Calculated properties

[r2SCAN] Rb3SmF6 (P2_1/c): formation energy = -3.52 eV per atom
[r2SCAN+rVV10] BaGa2As2 (P2_1/c): magnetic moment = 0.00 μB per atom
[r2SCAN] W3Re (Fm-3m), (221) surface: surface energy = 3.62 J/m²
[r2SCAN] W2Si (100) surface (Fddd): surface energy = 2.73 J/m²
[r2SCAN] orthorhombic-I zirconia (Pbca): volume = 11.3 Å³ per atom; vs measured: ZrO2 (P21/c): volume 11.70 Å³/atom (diffraction)
[r2SCAN+U, scaled to measurement] sphalerite (zinc sulfide): energy of Mn²⁺'s emission from r2SCAN+U = 2.25 eV
[r2SCAN] Al10Si2O19 (Pm): density = 3.02 g/cm³, energy above competing phases = 75 meV/atom, cohesive energy = 6.38 eV/atom; vs measured: Al5SiO9.5 (alloy, mullite, Pbam): density 3.11 g/cm³ (single crystal, 298 K)
[r2SCAN] VNiB (Pnma), (001) surface, no spin: work function = 4.01 eV